Simulation summary

| crystal | symmetry | theory | average volume per atom [Å³/atom] | measured |
|---|---|---|---|---|
| Ti3GaTl9O12 | No. 1 | DFT-r2SCAN | 19.5 | - |
| Sr4NaSiS4 | No. 5 | r²SCANh | 26.9 | - |
| GaBe2PN4 | No. 31 | DFT-r2SCAN | 8.6 | - |
| Hf10Ga3PbSnC6 | P3m1 | DFT-r2SCAN | 16.4 | - |
| CsKO | P213 | r²SCAN+rVV10 | 26.1 | - |
| Ga13Rb3As10 | No. 200 | DFT-r2SCAN | 24.2 | - |
| BeNi5B2 | No. 140 | DFT-r2SCAN | 8.7 | - |
| CaPoO3 | No. 33 | DFT-r2SCAN | 15.2 | - |
| Cr2FeS4 | No. 12 | DFT-r2SCAN | 16.9 | Cr2FeS4 (Fd-3m): volume = 17.85 Å³/atom (diffraction) |
| Sn15PdZn16O48 | No. 146 | r²SCANh | 11.1 | - |
| In3As5O12 | No. 217 | DFT-r2SCAN | 13.6 | - |
| GaTi2VO8 | Pc | r²SCAN+rVV10 | 9.9 | - |